DFT results

[r2SCAN] CsHf2N3 [I4/mmm]: density = 9.16 g/cm³, energy above competing phases = 42 meV/atom, cohesive energy = 6.06 eV/atom
[the study of doping limits (r2SCAN, against HSE06's band edges)] LiInSiO4 [Pnma]: p-type doping limit above the valence-band top = 1.81 eV, n-type doping limit below the conduction-band bottom = 0.23 eV
[HSE06] ordered BeSiSb0.5As1.5 [Pc]: calculated least direct gap = 1.47 eV, calculated band gap with spin-orbit coupling = 1.09 eV
[r2SCANh] Cd7AlP16 [P1]: density = 3.96 g/cm³
[r2SCAN] Zr4N5 [I4/m], (001) surface plane: work function = 2.81 eV
[r2SCAN+rVV10] SnSe4 [I-42d]: density = 5.01 g/cm³, energy above competing phases = 115 meV/atom, cohesive energy = 3.01 eV/atom
[r2SCAN] V2Ru3Te [I4/mmm]: volume = 17.9 Å³ per atom
[r2SCAN] Na3NbO4 [I-43m]: volume = 12.1 Å³ per atom; vs experiment: Na3NbO4 (C2/m): volume = 12.25 Å³/atom (300 K, diffraction)
[r2SCAN+rVV10] MgIn4ON4 [Imm2]: bulk modulus = 136 GPa
[r2SCAN] CoNb11As4Te12 [Pm] (remark: the magnetic order is undecided): magnetic moment = 0.08 μB per atom
[r2SCAN+rVV10] 2H-BaMnO3 [P63/mmc]: mean surface energy of the equilibrium shape = 1.02 J/m², share of the equilibrium shape on its main form of face = 64 %, flatness of the equilibrium shape = 1, elongation of the equilibrium shape = 1.88, sphericity of the equilibrium shape = 0.88, formation energy of a 5 nm particle = -2.577 eV per atom
[r2SCAN] NaCaPd6 [P63/mmc] (remark: the magnetic order is undecided): largest atomic moment = 0.13 μB, magnetisation = 0.06 T, size of the spin polarisation at Fermi level = 18 %, lead of parallel spins over the best other order = 0.7 meV per magnetic atom
[r2SCAN+U] NaMg7GeV15O32 [P1]: bulk modulus = 171 GPa
[BEEF-vdW] Gd2Ge2O7 [P41212]: magnetic moment = 0.00 μB per atom
[r2SCAN+U] Ba16LaCu7TaTe7O48 [P2/m]: volume = 14.0 Å³ per atom
[r2SCAN+rVV10] Zr8TiNbZn2Sb4 [I-42m]: density = 7.57 g/cm³, energy above competing phases = 1 meV/atom, cohesive energy = 5.30 eV/atom, states at Fermi level = 0.67 per eV per atom
[r2SCAN+U] Mg15Ni16PdO32 [I4/mmm]: volume = 9.3 Å³ per atom
[HSE06] Zn2PI [I-42d]: magnetic moment = 0.00 μB per atom
[evGW0 from r2SCAN] ordered RbMgBr0.5Cl2.5 [P4/mmm]: least direct gap by evGW0 = 7.70 eV
[r2SCAN] Rb2KHgInTeS3 [P21/c]: density = 4.19 g/cm³, energy above competing phases = 18 meV/atom, cohesive energy = 2.86 eV/atom
[r2SCAN+U] K2LaSb3O10 [P23]: magnetic moment = 0.00 μB per atom
[r2SCAN] YTiSi [P4/nmm], (001) surface: work function = 2.79 eV
[r2SCAN] NaSc6OsBr12 [R-3]: calculated least direct gap = 0.73 eV
[r2SCAN+U+rVV10] Ni(NO3)2 [P-1]: density = 3.03 g/cm³, energy above competing phases = 38 meV/atom
[r2SCAN] CsCl-type FeSi, hydrogen in an interstitial position: binding energy of one added H atom = -1.98 eV, volume that one added H atom takes up = 4.1 Å³, change of the cell's net moment with one H atom added = 1.06 μB
[r2SCAN+U] Ti5O7 [C2/m]: largest atomic moment = 0.83 μB, magnetisation = 0.00 T, size of the spin polarisation at Fermi level = 0.00 %
[r2SCAN+rVV10] TlInBr3 [P21/c]: density = 5.32 g/cm³, energy above competing phases = 46 meV/atom, cohesive energy = 2.80 eV/atom
[r2SCAN] AgAu2Sc2InO6 [C2/m] (remark: with spin-orbit coupling): energy above competing phases = 36 meV/atom
[r2SCAN] Gd2Si2O7 [P21/c] (remark: the magnetic order is undecided): magnetic moment = 0.00 μB per atom
[r2SCAN] Hf4Sb2N3 [P-3m1]: volume = 16.7 Å³ per atom
[r2SCAN] LiHoS2 [R-3m]: formation energy = -2.13 eV per atom
[r2SCAN] Hf5PdGe2 [Cmcm]: volume = 19.1 Å³ per atom